Calculated properties

| formula | space group | method | remark | result | measured |
|---|---|---|---|---|---|
| tetragonal Nd3Ru2B2N3 | I4/mmm | DFT (r2SCAN) | 4f moments left out | net magnetic moment 0.00 μB per atom | - |
| tetragonal ReGa3 | P4_2/mnm | DFT (r2SCAN) | - | volume 18.4 Å³ per atom | - |
| rock-salt CsF | Fm-3m | DFT (r2SCAN) | - | volume 27.1 Å³ per atom | volume 27.11 Å³/atom (diffraction) |
| Ca2PbO4 | Pbam | r²SCAN+rVV10 | - | density-of-states mass of the electrons 0.40 mₑ; density-of-states mass of the holes 2.59 mₑ; electrons' least distance to the next band, among the states near their edge 1.15 eV; electron mass in the lightest direction 0.35 mₑ; electron mass in the heaviest direction 0.45 mₑ; distance from the electrons' edge to the other spin's 0.00 eV | - |